Calculated properties

formula  space group  system  method  remark  result  experiment
Al$_2$FeMn  P4/mmm, #123  -  DFT (PBEsol)  -  C12 101.2 GPa; C13 130.3 GPa; C33 236.4 GPa; C44 143.0 GPa; largest single-site spin moment (m$_{max}$) 2.182 μB; Poisson's ratio (Voigt–Reuss–Hill average) 0.240  -
Nb3Rh  Pm-3n  -1% biaxial strain in the (111) plane  DFT (PBEsol)  -  average volume per atom 16.5 Å3/atom  unstrained Nb3Rh (Pm-3n): volume 16.73 Å³/atom (diffraction)
TaZrSi  Imma, #74  -  hybrid DFT (HSE06)  without LO-TO splitting  ω$_{max}$(Γ) 422 cm^-1  -
ZnNi$_2$Sc$_3$  P4/mmm, #123  -  DFT (PBEsol)  -  average volume per atom 16.1 Å3/atom  -
SnLiY$_2$  P4/mmm, #123  -  PET-OMAD-S (machine-learned potential)  -  C44 45.83 GPa; Poisson's ratio (Voigt–Reuss–Hill average) 0.248; longitudinal wave speed c$_L$ in a polycrystal 4.146 km s⁻¹; isotropic aggregate V$_S$ 2.401 km s⁻¹; Debye characteristic temperature from elastic data 273.5 K  -
MgZnO2  R-3m  -  AM05  -  total-energy difference E − E_P$\bar{6}$m2 6.13 meV atom⁻¹  -
InCu$_4$La  F$\bar{4}$3m, #216  (001) biaxial strain, ε = +1%  DFT (PBEsol)  -  lowest zone-center optical phonon frequency (negative if imaginary) 100.8 cm^-1  -
zinc blende AlN  -  (001) biaxial strain, ε = +2%  HSE03  -  computed E$_g$^dir 5.052 eV  AlN (F-43m): smallest direct gap 5.93 eV (film, spectroscopic ellipsometry)